γ-gallium monoselenide (R3m, #160), free-standing 2D crystal, 1 layer by HSE06@PBE → calculated smallest direct gap 2.956 eV [measured: GaSe (R3m): band gap 2.3 eV (film, doped, 3 layers, 77 K, Scanning tunnelling spectroscopy)]